[DFT (PBEsol)] NiAs-type MoN (space group P63/mmc, no. 194), +1% (0001) biaxial strain, out-of-plane dimension fixed: average nearest-neighbor distance ⟨dNN⟩ = 2.172 Å, distance from nitrogen to the closest atom in its first coordination shell = 2.172 Å, d_max from N to its first coordination shell = 2.172 Å
[DFT (PBEsol)] CdZnO2 (space group P3m1), -1.5% biaxial strain in the (0001) plane, other dimensions held: average nearest-neighbor distance ⟨dNN⟩ = 2.032 Å, distance from cadmium to the closest atom in its first coordination shell = 2.146 Å, d_max from Cd to its first coordination shell = 2.180 Å
[DFT (PBEsol)] SrMn2As2 (space group P-3m1), -2% biaxial strain in the (0001) plane (remark: not the ground state): net spin moment = 0.91 μB per atom
[DFT (PBEsol)] GaGe (space group P63/mmc): mean atomic volume = 19.8 Å³/atom
[MACE-MPA-0+D3(BJ) (machine-learned potential)] B3 ZnO: B0 = 138 GPa; vs experiment: ZnO (P63mc): bulk modulus 139.9 GPa (ultrasonics)
[DFT (PBE)] YNbO4 (space group P21), +2.25% uniaxial strain along [001], other dimensions held: calculated bandgap energy = 2.78 eV; vs experiment: unstrained YNbO4 (C2/c): band gap 4.1 eV (powder, absorption edge and luminescence excitation)
[DFT (PBE)] parascandolaite (KMgF3), (110) biaxial strain, ε = -1%: lowest zone-center optical phonon frequency (negative if imaginary) = 142.5 1/cm, average electronic part of the relative permittivity = 2.057, direction-averaged n(0) = 1.434; vs experiment: unstrained KMgF3 (Pm-3m): electronic permittivity 1.85 (single crystal, infrared reflectivity at room temperature), refractive index 1.404 (powder, at 589 nm, grain immersion)
[DFT (r2SCAN)] VReS4, nanosheet: IP = 5.78 eV
[PET-OMAD-S (machine-learned potential)] Nb5V2C3N4 (space group Imm2, no. 44), (001) biaxial strain, ε = +1.2%: mean atomic volume = 10.4 Å³/atom
[SevenNet-0 (machine-learned potential)] Ba2TiPbO6 (space group P4/mmm, no. 123): mean atomic volume = 14.8 Å³/atom
[r2SCAN+D3(BJ)] CdZn3S2Se2 (space group R3m), +2.4% biaxial strain in the (11-20) plane, other dimensions held: elastic strain energy = 12.30 meV/atom, mean in-plane stress (negative in compression) = 3.520 GPa
[rev-vdW-DF2] In2AlBN4 (space group Cm) (remark: doubtful): direction-averaged hole mass mh (harmonic mean) = 1.268 mₑ